Calculated properties

SnZrWS6 (tin zirconium tungsten sulfide) [P3m1, #156], on the lattice of SnZrWSe6 / rev-vdW-DF2 / D(E) averaged from about 0.2 eV below to about 0.2 eV above E_F 0.246 states/eV per atom
CuInPI [I2_12_12_1, #24] / PBE / lattice parameter a 5.870 angstrom / unit cell dimension b 6.112 angstrom / cell parameter along the c axis 12.53 angstrom / crystal density 4.967 g cm⁻³ / average nearest-neighbour interatomic distance 2.470 angstrom / shortest I–neighbor distance in the first coordination shell 2.852 angstrom
InBP2 [P-4m2, #115] / WC / D(E) averaged from about 0.2 eV below to about 0.2 eV above E_F 0.066 states/eV per atom
CoIr intermetallic [P6_3/mmc, #194] / PBE (remark: not the ground state) / crystal density 16.13 g cm⁻³ / average nearest-neighbour interatomic distance 2.605 angstrom / lattice parameter a 2.665 angstrom / cell parameter along the c axis 8.406 angstrom / average Ir-site bond length (12 nearest neighbors) 2.635 angstrom
rutile-type ZrO2 [P42/mnm] / CHGNet 0.3.0 (machine-learned potential) / lowest q = 0 optical phonon frequency ν_opt (minus sign if imaginary) 112.3 cm-1
TbH2 [Fm-3m], -1.5% biaxial strain in the (111) plane / PBEsol (remark: not the ground state) / lattice parameter a 5.138 angstrom / crystal density 7.881 g cm⁻³ / average nearest-neighbour interatomic distance 2.222 angstrom / shortest Tb–neighbor distance in the first coordination shell 2.222 angstrom / maximum distance from Tb to its first-shell neighbors 2.235 angstrom / perpendicular strain ε_⊥ along the (111) normal 0.589 % [measured: unstrained TbH2 (Fm-3m): a = 5.246 Å; unstrained TbH2 (fluorite, Fm-3m): density = 7.4 g/cm³]
Zr7P4O8 [P-1, #2], +1.5% uniaxial strain along [010] / r2SCAN / energy difference ΔE with respect to the unstrained lattice 1.125 meV/atom / σ (uniaxial, tension positive) 1.597 GPa
CrTiNbN3 (chromium titanium niobium nitride) [P3m1, #156], -1% biaxial strain in the (0001) plane / optB88-vdW / net magnetization 0.38 μB/atom
NiAg2Al5 [Pmm2], +2.4% biaxial strain in the (001) plane / PBEsol / maximum distance from Ag to its first-shell neighbors 3.060 angstrom / perpendicular strain ε_⊥ along the (001) normal -2.084 %
Tl2Ti7Cr2O19 (thallium titanium chromium oxide) [C2/m, #12] / PBE+U / lattice parameter a 12.67 angstrom / unit cell dimension b 3.839 angstrom / cell parameter along the c axis 16.08 angstrom / conventional-cell β 105.3 degrees
Fe2Cu5Al intermetallic [Pbam, #55] / PBE / maximum atom-resolved spin moment 2.380 Bohr magnetons
W3MoO12 [Pmm2], -1.6% biaxial strain in the (001) plane / HSE06 / calculated bandgap energy 1.49 eV
HfTiN (hafnium titanium nitride) [Pmn2_1, #31] / PBEsol / formation energy from the elements -1.53 eV per atom
Rb4YCoO5 (rubidium yttrium cobalt oxide) [Cmcm, #63] / PBE+U / net magnetization 0.00 μB/atom
CuFeSn2O6 (copper iron tin oxide) [R3, #146] / PBE / mean atomic volume 12.0 Å³/atom
FeMnB (iron manganese boride) [Ima2, #46] / PBEsol / formation energy from the elements -0.40 eV per atom
Sc2Y3In3O12 [R3] / LAK (remark: doubtful: it includes the strain energy of another functional's geometry) / formation energy from the elements -3.16 eV per atom
fcc In / r2SCAN / D(E) averaged from about 0.2 eV below to about 0.2 eV above E_F 0.434 states/eV per atom / ⟨v_F⟩ 15.21 10⁵ m/s / elastic stiffness constant C11 43.31 GPa / elastic stiffness constant C12 44.04 GPa / elastic stiffness constant C44 7.13 GPa
ZrCo2 intermetallic [Fd-3m, #227] / PBEsol / lattice parameter a 6.798 angstrom / crystal density 8.842 g cm⁻³ / average nearest-neighbour interatomic distance 2.542 angstrom [measured: a = 6.933 Å (diffraction), density = 8.46 g/cm³]
B2PN, two-dimensional crystal, +3% biaxial strain in its plane / PBEsol / average nearest-neighbour interatomic distance 1.599 angstrom / vertical distance between the top and bottom atoms 0.000 angstrom / shortest B–neighbor distance in the first coordination shell 1.486 angstrom / maximum distance from B to its first-shell neighbors 1.600 angstrom
VS2 (vanadium sulfide), two-dimensional crystal / LDA / electron work function 5.68 eV
NiAgCu4Al2 [R3m], -0.8% uniaxial strain along [11-20] / PBEsol / lattice parameter a 4.149 angstrom / cell parameter along the c axis 20.35 angstrom / crystal density 7.862 g cm⁻³ / average nearest-neighbour interatomic distance 2.480 angstrom / shortest Ni–neighbor distance in the first coordination shell 2.462 angstrom / maximum distance from Ni to its first-shell neighbors 2.981 angstrom
HfZrN (hafnium zirconium nitride) [Pm, #6], -0.75% biaxial strain in the (001) plane / PBEsol / D(E) averaged from about 0.4 eV below to about 0.4 eV above E_F 0.472 states/eV per atom / energy difference ΔE with respect to the unstrained lattice 1.268 meV/atom / half-trace of the in-plane stress tensor (compression negative) -1.942 GPa
In6Se5S, two-dimensional crystal / MS2 / electron effective mass 0.21 m0
CSi5 [I-4m2] / LDA / D(E) averaged from about 0.2 eV below to about 0.2 eV above E_F 0.061 states/eV per atom
GaBN2 [R3m, #160], at 5 GPa / MS2 / m_h* (harmonic average over directions) 0.563 m0
V2NbCN2 [Pm, #6] / PET-MAD-S 1.6 (machine-learned potential) / shear modulus (VRH average) 151.1 GPa / isotropic Young's modulus in the Voigt–Reuss–Hill (VRH) scheme 380.3 GPa / VRH Poisson's ratio 0.259 / speed of sound (longitudinal, polycrystalline) 8.602 km/s / transverse sound velocity v_t of the polycrystalline aggregate 4.909 km/s / Debye characteristic temperature from elastic data 745.0 K
Ag5FBr4 [I4/mmm, #139], at 6 GPa / PBEsol / lattice parameter a 8.801 angstrom / cell parameter along the c axis 5.311 angstrom / crystal density 7.087 g cm⁻³ / average nearest-neighbour interatomic distance 2.466 angstrom / shortest Br–neighbor distance in the first coordination shell 2.610 angstrom / maximum distance from Br to its first-shell neighbors 2.743 angstrom
Ag3In4 intermetallic [I4/mmm, #139] / revTPSS / D(E) averaged from about 0.2 eV below to about 0.2 eV above E_F 0.348 states/eV per atom
SiGe [P-3m1, #164] / GFN1-xTB (tight binding) / Debye characteristic temperature from elastic data 374.1 K
Li2SbNbO6 [R-3, #148], -1% uniaxial strain along [11-20] / r2SCAN (remark: doubtful) / electron effective mass 0.73 m0
Sr2AlNbO6 (strontium aluminum niobium oxide) [P4/mmm, #123] / GW (G₀W₀@PBE) / calculated direct band gap 2.902 eV